HfTiC (Cmmm), Zr substituting for Ti, 1 in 8
functional: PET-OMat-S (machine-learned potential)
energy of substitution: 0.30 eV

HfTa2C3 (P-3m1), Ti dopant on a Hf site (Ti_{Hf}), 1/4 substitution
functional: SevenNet-l3i5 (machine-learned potential)
energy of substitution: 0.25 eV

Ba2ZrSnO6 (P4/mmm)
functional: hybrid DFT (HSE06)
calculated largest spacing between adjacent energy levels near the Fermi level: 4.931 eV
calculated energy separation between the highest filled and lowest empty states: 4.931 eV
observed: BaZr0.5Sn0.5O3 (alloy, Pm-3m): band gap = 4.2 eV (UV-vis diffuse reflectance at room temperature)

CdZnSnO4 (Pmc21), N dopant on an O site (N_{O}) (site 1 of 4), doped with 12.5% nitrogen
functional: r2SCANh
remark: doubtful: the moment doesn't fit the electron count, so bands are partly filled on this k-mesh
calculated energy separation between the highest filled and lowest empty states: 0.000 eV
total magnetization of the cell: 1.167 Bohr magnetons
maximum atom-resolved spin moment: 0.780 Bohr magnetons

Zn4Te2SeS (P-42m)
functional: SCAN
hole conductivity effective mass (directional harmonic mean): 0.250 mₑ

Mg2Mo3O8 (P63mc), P substituting for O (next to 1 Mg and 3 Mo), 1 in 16
functional: DFT-PBEsol
remark: doubtful: the cell's symmetry or starting geometry may have kept it from a lower structure
energy of substitution: 4.92 eV

Ga5P2As3(100) surface (Imm2), 5.9 Å thick film
functional: PBEsol+D3(BJ)
calculated direct band gap: 0.559 eV
observed: bulk GaAs0.6P0.4 (alloy, F-43m): band gap = 1.91 eV (300 K)

HfO2(100) surface (Pca21), 5.3 Å thick film
functional: PBE0@PBE
E_vac − E_CBM: 2.27 eV
observed: HfO2 (phase not stated): electron affinity = 2.7 eV

YScIn2N4 (Pmm2)
functional: DFT-PBEsol
G_VRH: 99.91 GPa
Young's modulus E in the Hill approximation: 253.1 GPa
νH: 0.266
vL (polycrystal): 6.756 km s⁻¹
vt (polycrystal): 3.812 km s⁻¹
θD from elastic constants: 541.6 K

ZrSiO4(100) surface (I-4m2), 7.5 Å thick film
functional: HSE06@PBE
calculated direct band gap: 5.284 eV

ilmenite-type NaNbO3 (R-3)
functional: r2SCAN+D3(BJ)
compression modulus: 92 GPa
observed: NaNbO3 (Pbcm): bulk modulus = 157.5 GPa (298 K)

HfNi5 (F-43m), Au substituting for Ni (16-fold site), 1 in 20
functional: PET-OMat-S (machine-learned potential)
energy of substitution: -0.53 eV